First-principles data

tetragonal BaPt2Zn2 (I4/mmm) by DFT (PBEsol) => electrical resistivity at 300 K 17.7 micro-ohm cm
orthorhombic Mg2Ru3In (Cmmm) by r2SCAN meta-GGA => cell volume per atom 15.5 A^3/atom
tetragonal WPt2Cu (P4/mmm), +1.5% equibiaxial strain in (100) by EAM (force field) (remark: without LO-TO splitting) => highest Γ-point phonon frequency 193 cm-1
trigonal MgCd2O3 (P-3m1), -0.75% equibiaxial strain in (0001) by HSE06 hybrid DFT => theoretical energy band gap 2.07 eV
rhombohedral InGa2B2Sb5 (R3m) by r2SCAN meta-GGA => frequency of the lowest Γ-point optical mode (negative values denote imaginary frequencies) 31.42 cm-1
LaScSe2O2 (Aea2) by DFT (PBEsol) => cell volume per atom 17.8 A^3/atom
cubic LaPt3 (Pm-3m) by SG4 => cell volume per atom 18.0 A^3/atom; vs measured: volume = 16.91 Å³/atom (diffraction)
rhombohedral K2MgGeCl6 (R-3) by PET-OMat-S (machine-learned potential) => cell volume per atom 26.9 A^3/atom
monoclinic BaCaN12 (Pm) by HSE06 hybrid DFT => theoretical Eg^dir 5.061 eV
rhombohedral KTlPb2Cl6 (R3), +3% biaxial strain in (10-10), no Poisson relaxation by DFT (PBEsol) => static relative permittivity 25.6
tetragonal Y3Pt2Zn (P4/mmm) by HISS => frequency of the lowest Γ-point optical mode (negative values denote imaginary frequencies) 65.20 cm-1
tetragonal MgCu2GeSe4 (I-42m) by evGW@r2SCAN => theoretical energy band gap 0.79 eV